crystal	symmetry	system	functional	result	lab value
rock-salt PbTe	-	-	PBEsol	volume 33 Å³/atom	volume = 33.60 Å³/atom (diffraction)
half-Heusler ScNiSb	-	+2.25% biaxial strain in the (001) plane, other dimensions held	GW (G0W0 from PBE)	calculated band gap 0.5 eV	unstrained ScNiSb (F-43m): band gap = 0.38 eV (Arrhenius fit of resistivity)
Pt	Fm-3m	at 20 GPa	PBEsol	density of states within about 0.2 eV of the Fermi level 1.609 states/eV per atom; mean Fermi velocity 4.771 10⁵ m/s; Drude plasma energy (mean over directions) 9.493 eV; resistivity times mean free path, ρλ (mean over directions) 3.288 10⁻¹⁶ Ω m²	Pt (Fm-3m) at ambient pressure: plasma energy = 6.6 eV (300 K, infrared Drude fit)
ordered Cs0.5Rb0.5O3Br	R3m	-	LAK	hole mass (harmonic mean over directions) 2.053 m_e	-